Calculations on BPSe$_2$S$_2$ in P1 with r²SCAN+rVV10 yield a volume of 21 Å³ per atom.
Calculations on Zn$_3$AsI$_3$ in Amm2 with r²SCAN yield a volume of 31 Å³ per atom.
With r²SCAN+rVV10, we obtain for Ce2N2Te in P-3m1 a volume of 20 Å³ per atom.
Calculations on ZnNiLaGe$_2$ in I4mm with r²SCAN yield a volume of 18 Å³ per atom.
Calculations on PdSrLi in Immm with r²SCAN yield a volume of 25 Å³ per atom.
With r²SCAN, we obtain for PaDyO$_4$ in R-3m a volume of 13 Å³ per atom.
With GGA-PBEsol, we obtain for VRe2Si2 in I4/mmm a volume of 13 Å³ per atom.
With r²SCAN, we obtain for Fe$_2$CeSi$_2$ in I4/mmm a volume of 16 Å³ per atom.
Calculations on VNi2Pd4Pt3 in Pm with r²SCAN yield a volume of 14 Å³ per atom.
Calculations on RhCoO$_3$ in R-3 with r²SCAN yield a volume of 9 Å³ per atom.
Calculations on Ti$_3$Nd$_4$O$_{12}$ in R-3 with r²SCAN yield a volume of 12 Å³ per atom.
With r²SCAN+rVV10, we obtain for TiO$_5$Se in P4/n a volume of 12 Å³ per atom.
Calculations on Pd$_9$ZrH in Amm2 (without spin polarization) with r²SCAN yield a volume of 14 Å³ per atom.
With GGA-PBE, we obtain for marcasite-type ruthenium diantimonide a volume of 22 Å³ per atom. Experiment gives RuSb2 (Pnnm) a volume of 21.05 Å³/atom (diffraction).
With r²SCAN, we obtain for RhIn3 in P42/mnm a volume of 22 Å³ per atom.
Calculations on LaZnGa in P63mc with r²SCAN yield a volume of 23 Å³ per atom.
With r²SCAN+rVV10, we obtain for BiBaO$_2$I in P4/nmm a volume of 24 Å³ per atom. Experimentally, BiBaO2I (Cmcm) has a volume of 24.69 Å³/atom (diffraction).
Calculations on Ra2Sc2O5 in P4/mmm with r²SCAN yield a volume of 16 Å³ per atom.
Calculations on YOBr in P4/nmm with HSE06+D3 yield a volume of 19 Å³ per atom.
Calculations on strontium digallide in P6/mmm with r²SCAN yield a volume of 26 Å³ per atom.
With r²SCAN, we obtain for ZnCuNi$_3$La in P2/m a volume of 15 Å³ per atom.
With r²SCAN, we obtain for cubic perovskite cesium calcium fluoride a volume of 18 Å³ per atom.
Calculations on Pt$_4$RaCs in F-43m with r²SCAN+rVV10 yield a volume of 22 Å³ per atom.
Calculations on PtSrGe in Pnma with GGA-PBE yield a volume of 22 Å³ per atom.